Simulation summary

Task: estimate the r2SCAN meta-GGA result for orthorhombic Mo3TaHf2 in Cmm2, no. 35.
Answer: V/N 17.8 Å^3/atom

Task: estimate the DFT (PBEsol) result for rhombohedral Hf3Ge3N8 in R-3m, no. 166.
Answer: V/N 11.7 Å^3/atom

Task: estimate the r2SCAN meta-GGA result for orthorhombic MoTaN2 in Pmm2, no. 25.
Answer: V/N 10.4 Å^3/atom

Q: What does DFT (PBEsol) give for monoclinic GeSi3 in P2/m, no. 10?
A: The V/N is 20.6 Å^3/atom.

Q: What does r2SCAN meta-GGA give for trigonal Mn2SrSb2 in P-3m1, no. 164 (-2% biaxial strain parallel to (0001)) (remark: not the ground state; doubtful: it relaxed to a cell whose proportions differ from the given one's by over 8%)?
A: The V/N is 28.3 Å^3/atom.

Task: estimate the r2SCAN meta-GGA result for MoNb6In in Pm-3.
Answer: V/N 18.1 Å^3/atom

Task: estimate the HSE06 hybrid DFT result for YBiO3 in R3c.
Answer: V/N 16.1 Å^3/atom

Task: estimate the DFT (PBEsol) result for tetragonal AlTlBeSe4 in I-4, no. 82.
Answer: V/N 24.1 Å^3/atom

Task: estimate the HISS result for Ca2Pd2Mg in Immm.
Answer: V/N 23.2 Å^3/atom

Task: estimate the HSE12s result for RhSn2 in I4/mcm (+3% biaxial strain in the (110) plane).
Answer: V/N 20.0 Å^3/atom
Experiment gives unstrained RhSn2 (I4/mcm) a volume of 19.37 Å³/atom (diffraction).

Q: What does PET-OMat-S (machine-learned potential) give for trigonal WInAlO6 in P312, no. 149 (-2% biaxial strain parallel to (10-10))?
A: The V/N is 10.7 Å^3/atom.

Task: estimate the PBEsol+D3 result for rhombohedral BiMgCaCl in R-3m, no. 166.
Answer: V/N 27.3 Å^3/atom

Q: What does DFT (PBEsol) give for ScTlSnBr6 in P312 (-0.75% uniaxial strain along [1-100])?
A: The V/N is 34.8 Å^3/atom.

Task: estimate the HSE06 hybrid DFT result for trigonal GaMnInF6 in P312, no. 149 (+3% biaxial strain parallel to (0001)).
Answer: V/N 17.5 Å^3/atom

Q: What does HSE06 hybrid DFT give for orthorhombic hafnium diselenide in Pnma, no. 62?
A: The V/N is 20.7 Å^3/atom.

Task: estimate the DFT (PBEsol) result for cubic hafnium monosulfide in F-43m, no. 216.
Answer: V/N 22.1 Å^3/atom

Q: What does PET-OMAD-S (machine-learned potential) give for hexagonal YZnMg in P-62m, no. 189?
A: The V/N is 22.9 Å^3/atom.

Q: What does HSE06+D3(BJ) give for bismuthinite (Bi2S3) in Pnma (-2.4% uniaxial strain along [001])?
A: The V/N is 23.3 Å^3/atom.
Measurements on unstrained Bi2S3 (Pnma) find a volume of 25.36 Å³/atom (diffraction).

Q: What does MACE-MPA-0 (machine-learned potential) give for orthorhombic LiAgRh4 in Pmmm, no. 47?
A: The V/N is 14.4 Å^3/atom.

Task: estimate the OFR2 result for tetragonal ditungsten boride in I4/mcm, no. 140 (-0.75% biaxial strain parallel to (110)).
Answer: V/N 12.1 Å^3/atom
Experiment gives unstrained W2B (I4/mcm) a volume of 12.26 Å³/atom (diffraction).

Task: estimate the r2SCAN meta-GGA result for monoclinic Sn2Cu2Sr in C2/m, no. 12 (+2% uniaxial deformation along [001]).
Answer: V/N 22.6 Å^3/atom

Q: What does HSE06 hybrid DFT give for hexagonal RuNbZrC in P-6m2, no. 187?
A: The V/N is 14.4 Å^3/atom.

Q: What does rev-vdW-DF2 give for 3R-tungsten disulfide in R3m, no. 160 (+1.2% uniaxial deformation along [11-20])?
A: The V/N is 18.1 Å^3/atom.
When unstrained WS2 (R3m) is measured, the volume is 17.74 Å³/atom (diffraction).

Task: estimate the AM05 result for orthorhombic Sn2Ge4SiC in Fmm2, no. 42 (+2.4% uniaxial deformation along [001]).
Answer: V/N 22.2 Å^3/atom